Computed values

r2SCAN predicts that Sc2CuS in Cmcm has an E_form of -1.20 eV per atom.
r2SCAN predicts that CoTe in P63/mmc has a bulk modulus B_0 of 81 GPa.
r2SCAN predicts that V2WMo in Fm-3m (substrate: MgO(001)) has a lattice mismatch strain with the MgO(001) substrate at the best simple match of 2.9 %, a misfit strain for the best symmetry-preserving match to MgO(001) of 2.9 %, a misfit strain ε on the MgO(001) substrate (optimal simple match with symmetry preserved) of 2.9 % and a minimal coincident interface area (MCIA) with MgO(001) at 2% tolerance of 150 Å².
AFQMC on the volume (with the RPA's size correction) gives xenotime yttrium phosphate in I4₁/amd, No. 141 a bulk modulus from auxiliary-field quantum Monte Carlo of 146.1 GPa, a volume from auxiliary-field quantum Monte Carlo of 11.89 A^3/atom and an AFQMC volume correction of -0.7 %. As measured, it has a bulk modulus of 132 GPa (zircon, ultrasound) and a volume of 11.90 Å³/atom (diffraction).